formula; symmetry; system; method; remark; V/N [Å3/atom]; measured
tetragonal WO3; P4/ncc; -3% uniaxial strain along [110]; DFT (PBEsol); -; 13.1; unstrained WO3 (P4/ncc): volume 13.74 Å³/atom (diffraction)
ordered Ba0.5Sr0.5TiO3; Pm; uniaxially strained by +1.5% along [100]; PET-OMAD-S (machine-learned potential); -; 12.3; -
AlB6N7; Fmm2; -; PBE+D3(BJ); -; 9.4; -
GeSi5; C2/m; uniaxially strained by -1.5% along [001]; PET-OMAD-S (machine-learned potential); -; 20.2; -
cubic perovskite barium lithium fluoride; -; -; DFT-LDA; -; 11.9; -
A15 Mo3Ga; -; -; r2SCAN meta-GGA; -; 15.1; volume 15.05 Å³/atom (35 K, diffraction)
MnNiTi2O6; R3; -; MACE-MPA-0 (machine-learned potential); not the ground state; 11.0; -
GaAl2P3; I-4m2; -; DFT (PBEsol); -; 20.4; -